rhombohedral potassium hexafluoroiodate (KIF₆) in R3̄, rhombohedral / r2SCAN (remark: without LO-TO splitting) / highest phonon wavenumber at q = 0 (without LO–TO splitting): 568 cm⁻¹
monoclinic Pb₂Sn₂Se₂TeS in Cm, monoclinic / r2SCAN / ω_max(Γ) of the simulation cell: 179.9 cm⁻¹ / energy relative to the composition-weighted average of PbSnSeTe and PbSnSeS in their C2/m forms: 3.734 meV/atom
Ga4CO4 in I-4, +1.5% uniaxial strain along [110], other dimensions held / PBEsol / static dielectric constant κ: 8.4
Na2ThAs2 in P-3m1 / r2SCAN / D_calc: 5.386 g/cc / mean nearest-neighbor separation: 2.924 Å / a-axis length: 4.489 Å / unit-cell edge length c: 7.557 Å / mean distance between the arsenic site and the 7 closest atoms: 2.987 Å
cubic NaAg₃ZrSe₄ in P4̄3m, cubic / PBEsol / average electron effective mass: 0.25 m0
trigonal Y₃ScC₂Se₂ in P3m1, trigonal / PET-OMat-S (machine-learned potential) (remark: without LO-TO splitting) / highest phonon wavenumber at q = 0 (without LO–TO splitting): 529 cm⁻¹
orthorhombic ordered W₀.₇₅Mo₁.₂₅Ta in Imm2, orthorhombic / PET-OMAD-S (machine-learned potential) / formation energy from the elements: -0.10 eV atom⁻¹
Ba3In4O9 in R32 / SevenNet-l3i5 (machine-learned potential) / single-crystal elastic constant C44: 24.93 GPa / Voigt-Reuss-Hill Poisson ratio ν_VRH: 0.325 / longitudinal sound velocity v_l (polycrystalline): 4.930 km/s / v_t (polycrystal): 2.513 km/s / Θ_D (elastic): 331.9 K
orthorhombic Al₅Sb₃Te₃ in Pmm2, orthorhombic / PET-MAD-S 1.6 (machine-learned potential) / B_0: 37 GPa
trigonal CuGaSTe in P3̄m1, trigonal / rVV10 / formation energy from the elements: -0.16 eV atom⁻¹
orthorhombic In₂Ga₄AlSb₇ in Imm2, orthorhombic / PET-OMAD-S+D3(BJ) (machine-learned potential) (remark: without LO-TO splitting) / highest phonon wavenumber at q = 0 (without LO–TO splitting): 329 cm⁻¹
trigonal In₅AlN₆ in P31m, trigonal / PBEsol / softest optical mode frequency at q = 0 (negative if unstable): 92.54 cm⁻¹ / mean phonon thermal conductivity κ_ph at a temperature of 300 K: 51.09 W/m-K / κ_L (⊥ c, 300 K): 48.74 W/m-K / lattice thermal conductivity κ_L along c at 300 K: 55.78 W/m-K / average κ_L at 300 K (isotopically pure): 51.41 W/m-K
monoclinic Na₂HfZr₃N₆ in Cm, monoclinic / r2SCAN / D_calc: 6.271 g/cc / mean nearest-neighbor separation: 2.235 Å / a-axis length: 17.60 Å / cell parameter along the b axis: 3.268 Å / unit-cell edge length c: 5.661 Å / angle β between the conventional lattice vectors a and c: 108.8 °
L12 Ni₃Co in Pm3̄m, cubic / HSE06 / DOS near E_F (about ±0.2 eV): 0.366 states/eV per atom / spin polarization near E_F: -33.57 % / maximum atom-resolved spin moment: 2.143 μB [experiment: Ni3Co (alloy, Fm-3m): ordered moment = 1.9 μB (for Co, neutron diffuse scattering)]
hexagonal SnZnO₂ in P6₃mc, hexagonal / SCAN+rVV10 / average volume per atom: 15.0 Å³ per atom
Nb2IrRh in P4/mmm / WC / DOS near E_F (about ±0.2 eV): 0.788 states/eV per atom / avg. Fermi velocity v_F: 5.199 10⁵ m/s
AlB2-type WB2 in P6/mmm / optB88-vdW / average volume per atom: 8.9 Å³ per atom [experiment: volume = 8.03 Å³/atom (diffraction)]
cubic SrCaAlTaO₆ in F4̄3m, cubic / r2SCAN+D3(BJ) / average electron effective mass: 0.80 m0
tetragonal TiNbAs in P4/nmm, tetragonal / r2SCAN / calculated band gap: 0.00 eV
orthorhombic ordered Ga₀.₂₅Al₀.₇₅N in Amm2, orthorhombic, -1.5% equibiaxial strain in (001), other strain components zero / r2SCAN / elastic strain energy: 7.568 meV/atom / mean biaxial stress (tension positive): -7.439 GPa
triclinic CdGaAlSe₃Te in P1, triclinic / HSE06 / calculated band gap: 2.52 eV
rhombohedral CaGa₂As₂O₇ in R32, rhombohedral / MACE-MPA-0 (machine-learned potential) / formation energy from the elements: -1.97 eV atom⁻¹
rhombohedral PdCaF₆ in R3̄, rhombohedral / DD-RSH-CAM / calculated band gap: 8.46 eV
CaCu4Zn2 in I4/mmm / MACE-MPA-0 (machine-learned potential) (remark: without LO-TO splitting) / highest phonon wavenumber at q = 0 (without LO–TO splitting): 234 cm⁻¹